Calculated properties

Cu2SnO4 in Fd-3m by DFT-PBEsol → DOS near EF (about ±0.4 eV) 0.589 states/eV per atom, spin polarisation near the Fermi level -68.21 %, maximum site-projected spin moment 0.606 μ_B
GaLu₃N₄ in No. 221 by DFT-PBEsol → calculated band gap 0.00 eV
WMoS2Se2, sheet, +1.6% biaxial strain in its plane by DFT-PBEsol → strain energy 6.964 meV per atom, mean in-plane 2D stress (positive = tensile) 2.421 N/m
PbSeSnTe in No. 31, 6 GPa by rev-vdW-DF2 → a 4.318 Å, lattice parameter b 11.56 Å, unit-cell parameter c 4.332 Å, ρ 8.176 g/cc, average nearest-neighbour interatomic distance 2.875 Å, shortest bond length from Sn to its first coordination sphere 2.713 Å
Sc3InN4 in Cmmm by DFT-PBEsol → mean atomic volume 11.5 A^3/atom
CrNbSi in No. 156 by DFT-PBEsol (remark: without LO-TO splitting) → maximum zone-center phonon frequency (no LO-TO splitting) 393 1/cm
Ca2AsCl in P3m1, -1.5% biaxial strain in the (0001) plane by DFT-PBEsol → softest optical mode frequency at q = 0 (negative if unstable) 89.60 1/cm, mean electronic dielectric constant ε∞ 5.251
SrAu5 in P6/mmm by DFT-r2SCAN → ρ 13.89 g/cc, average nearest-neighbour interatomic distance 2.900 Å, a 5.670 Å, average distance from the Sr site to its 18 nearest neighbors 3.526 Å [observed: a = 5.627, c = 4.616 Å (diffraction)]
Pb2TiSnO6 in Pmm2, at 6 GPa by HSEsol → calculated direct gap Eg,dir 3.623 eV
Cd₅S₄Se in No. 160 by DFT-PBEsol → a 4.159 Å, unit-cell parameter c 50.99 Å, ρ 5.018 g/cc, average nearest-neighbour interatomic distance 2.535 Å, shortest bond length from Se to its first coordination sphere 2.601 Å, first-shell Se bond distance (max.) 2.632 Å
HfN₂Zr in No. 129 by SCAN → DOS near EF (about ±0.4 eV) 0.295 states/eV per atom
Al₃GaO₆ in No. 8 by DFT-PBE → a 12.10 Å, lattice parameter b 2.984 Å, unit-cell parameter c 5.722 Å, ρ 4.083 g/cc, average nearest-neighbour interatomic distance 1.812 Å, lattice angle β of the conventional cell 103.7 °
CCuNSe in No. 160 by DFT-r2SCAN → electron effective mass 0.58 m_e
AlGaO₃ in No. 161, uniaxial [1-100] strain of +1% by MACE-MPA-0 (machine-learned potential) → strain energy 0.910 meV per atom, applied uniaxial stress (σ > 0 for tension) 3.114 GPa
LaTiO₃ (lanthanum titanium trioxide) in No. 156 by MACE-MPA-0 (machine-learned potential) → E_form -3.05 eV per atom
W2Al in P42/mnm, +1% biaxial strain in the (110) plane, other dimensions held by DFT-PBE → average nearest-neighbour interatomic distance 2.584 Å, shortest bond length from W to its first coordination sphere 2.516 Å, first-shell W bond distance (max.) 3.197 Å